First-principles data

| formula | space group | system | theory | remark | result | experimental value |
|---|---|---|---|---|---|---|
| PtPdGe2 | P21/m | (010) surface, 3.6 Å film | GGA-PBE | - | density of states within about 0.2 eV of the Fermi level 0.372 states/eV per atom | - |
| V2HfSi | Fm-3m | (110) surface, 4.3 Å film | GGA-PBEsol | doubtful | work function 4.15 eV | - |
| ordered Mg0.5Cd0.25Zn0.25S | Pm, #6 | S-site P (next to 3 Mg and 1 Zn), 1 in 16 | GGA-PBEsol | - | lattice constant a 6.935 Å; lattice constant b 3.947 Å; lattice constant c 6.962 Å; mean distance from the doped site to its 4 nearest neighbours 2.479 Å; change in volume per atom 0.557 % | - |
| ordered Cd0.5Zn0.5O | P3m1, #156 | Zn-site Co, 1 in 9 | GGA-PBEsol | doubtful: the moment doesn't fit the electron count, so bands are partly filled on this k-mesh | net spin moment of the cell 3.125 μB; largest spin moment on one atom 2.588 μB | - |
| HfWN2(11-20) | P-6m2, #187 | 8.8 Å film | vdW-DF-cx | - | work function 3.93 eV | - |
| ZrMoS4 | P-6m2, #187 | neutral S vacancy (next to 3 Mo), 54-atom cell | PBE+D3(BJ) | - | density of states within about 0.4 eV of the Fermi level 0.241 states/eV per atom | - |
| SnGeSi14 | P-42m | - | mBJ | - | theoretical widest gap near the Fermi level 0.959 eV; theoretical gap between filled and empty levels 0.959 eV | - |
| Ti2NbN3(001) | I4/mmm, #139 | 6.4 Å film | PET-MAD-S 1.6 (machine-learned potential) | - | surface energy 1.39 J/m² | - |
| InAlN2 | Cm | neutral Al vacancy (site 2 of 3), 36-atom cell | GGA-PBEsol | - | mean outward shift of the defect site's first shell of neighbours 0.254 Å; largest shift of a host atom 0.321 Å | - |
| HfZrSe4 | P21/m | sheet, 2 layers | PBE+D3(BJ) | - | ionization energy 5.46 eV | - |
| ScTaPb2Ge2 | C2, #5 | - | PW91 | doubtful: it includes the strain energy of another functional's geometry | energy of mixing from ScTaGe4 and ScTaPb4 in the F222 structure 89.10 meV/atom | - |
| Ag | - | (0001) film, about 7 Å thick | RPBE | - | density of states within about 0.2 eV of the Fermi level 0.300 states/eV per atom | - |
| Pd7Ga3(010) | C2/m, #12 | 8.2 Å film | GGA-PBE | - | work function 4.63 eV | - |
| ordered Ge1.5Si1.5N4 | P31c, #159 | neutral interstitial H, 28-atom cell | DFT-LDA | doubtful | net spin moment of the cell 0.000 μB; largest spin moment on one atom 0.000 μB | - |
| In4Te2SeS | P3m1 | - | PBE+D3(BJ) | - | lattice constant a 4.145 Å; lattice constant c 16.99 Å | - |
| platinum disulphide | P-3m1, #164 | atomically thin sheet, 1 layer | r2SCAN+rVV10 | - | ionization energy 6.66 eV | - |
| RuIrO4(100) | P-421m, #113 | 4.5 Å film | r²SCAN | - | surface energy 2.02 J/m² | - |
| antifluorite Na2S | Fm-3m | (111) surface, 3.8 Å film | HSE03 | - | theoretical smallest direct gap 2.950 eV | - |
| InSn(010) | C2/m, #12 | 10.1 Å film | PW91 | doubtful: it includes the strain energy of another functional's geometry | surface energy 0.34 J/m² | - |
| Sr4Mg2P3Cl3 | C2/m, #12 | - | r²SCAN | doubtful: it includes the strain energy of another functional's geometry | formation energy -1.54 eV per atom | - |
| BaSrZnTeO6 | F-43m | - | revTPSS | doubtful: the cell and its end members may not have kept one structure | energy of mixing from Ba2ZnTeO6 and Sr2ZnTeO6 in the Fm-3m structure 7.123 meV/atom | - |
| cobalt monoaluminide | P213, #198 | Al-site Si, 6.25% Si | r²SCAN | - | density of states within about 0.4 eV of the Fermi level 0.730 states/eV per atom | - |
| Ge2Si5 | Imma, #74 | - | GGA-PBE | - | lattice constant a 3.921 Å; lattice constant b 27.45 Å; lattice constant c 5.539 Å | - |
| stannic sulfide(001) | Fd-3m, #227 | 7.8 Å film | PBE+D3 | - | ionization energy 5.97 eV | SnS2 (2H polytype, hexagonal layered, P-3m1): ionisation energy = 6.44 eV (single crystal, (001) face, 300 K, XPS valence band and secondary electron cut-off) |
| Zr5C2N3 | R-3m, #166 | C-site S, 1 in 8 | DFT-LDA | - | density of states within about 0.4 eV of the Fermi level 0.291 states/eV per atom | - |
| antifluorite dimagnesium plumbide | - | Mg-site Cu, 1 in 16 | PET-MAD-S 1.6 (machine-learned potential) | - | substitution energy 1.12 eV | - |
| CuAgCl2 | P-4m2, #115 | - | GGA-PBE | - | volume 23.4 Å³ per atom | - |
| 1T-TaS2 | P-3m1 | sheet, 4 layers | r2SCAN+D3(BJ) | - | mean distance to the nearest neighbour 2.466 Å; height between the outermost atoms 20.81 Å; mean spacing of the layers 5.923 Å | - |
| GeCS4 | I-4, #82 | Ge-site Sb, 1 in 5 | r2SCAN+D3(BJ) | - | theoretical widest gap near the Fermi level 0.941 eV; theoretical gap between filled and empty levels 0.474 eV | - |
| silicon(IV) oxide(010) | Pna21, #33 | 14.2 Å film | GGA-PBE | - | ionization energy 8.05 eV | SiO2 (amorphous): ionisation energy = 9.4 eV |
| β-trisilicon tetranitride(0001) | - | 5.8 Å film | optB88-vdW | - | ionization energy 6.30 eV | - |
| face-centered cubic elemental ruthenium(111) | - | 13.0 Å film | DFT-LDA | - | density of states within about 0.2 eV of the Fermi level 1.215 states/eV per atom | - |